DFT results

- La2FeC [Immm, #71]: DFT (r2SCAN) compression modulus 43 GPa
- Pb2TeO5 [C2/c, #15]: r2SCAN+rVV10 compression modulus 88 GPa
- Li3Mg [Pmm2, #25]: r2SCAN+rVV10 compression modulus 19 GPa
- Ca7In3O2 [Cmmm]: DFT (r2SCAN) compression modulus 50 GPa
- PdTlAs [P4/nmm, #129]: DFT (r2SCAN) compression modulus 29 GPa
- Hf2ZrAlN [Cmcm, #63]: DFT (r2SCAN) compression modulus 158 GPa
- Hf8SbTe7Se32 [C2/m, #12]: DFT (LDA) compression modulus 37 GPa
- LaGeSe3 [P21/c, #14]: DFT (r2SCAN) compression modulus 43 GPa
- bcc W: DFT (r2SCAN) compression modulus 321 GPa [measured: bulk modulus 310 GPa (soft)]
- BaScO3 [Pm-3m, #221]: DFT (r2SCAN) compression modulus 127 GPa
- K24Ag7RhF48 [P-1]: DFT (r2SCAN) compression modulus 35 GPa
- NbRh [Pmma, #51]: DFT (r2SCAN) compression modulus 234 GPa
- alpha-Ta5Si3 [I4/mcm]: DFT (r2SCAN) compression modulus 230 GPa
- Ba2Sb2O5 [Pnma]: DFT (r2SCAN) compression modulus 41 GPa
- MnFeSn4 [I422, #97]: DFT (r2SCAN) compression modulus 68 GPa
- Sr10MnRu4O20 [I4/mmm]: DFT (r2SCAN) compression modulus 142 GPa
- ScIrSi2 [Pnma, #62]: DFT (r2SCAN) compression modulus 149 GPa
- ZnAl10O16 [R3m]: r2SCAN+rVV10 compression modulus 215 GPa
- Ca2CoMoO6 [P21/c, #14]: r2SCAN+U compression modulus 154 GPa
- CuInSnSe4 [I-4, #82]: r2SCAN+rVV10 compression modulus 37 GPa
- HfTa2N [P4/nmm, #129]: DFT (r2SCAN) compression modulus 225 GPa
- Cs4Mg3Cl10 [I4/mmm]: r2SCAN+rVV10 compression modulus 31 GPa
- Y4PtS2 [Cmcm, #63]: r2SCAN+rVV10 compression modulus 85 GPa
- Na2MgGeTe4 [I-42m]: DFT (r2SCAN) compression modulus 22 GPa
- Ni2BiTe [P-6m2, #187]: r2SCAN+rVV10 compression modulus 111 GPa
- NaCa3VN4 [P-1, #2]: DFT (r2SCAN) compression modulus 86 GPa
- TlAg2AlTe4 [I-4, #82]: r2SCAN+rVV10 compression modulus 45 GPa
- CaEu2Zn [P4/mmm]: r2SCAN+rVV10 compression modulus 23 GPa
- NbAs [I41md, #109]: DFT (r2SCAN) compression modulus 172 GPa [measured: bulk modulus 180 GPa (tetragonal, high-pressure XRD)]
- LaNiSb [P63/mmc, #194]: r2SCAN+rVV10 compression modulus 91 GPa
- Er5Si3 [P63/mcm, #193]: DFT (r2SCAN) compression modulus 81 GPa
- Zr3AsTe3 [P21/m, #11]: r2SCAN+rVV10 compression modulus 61 GPa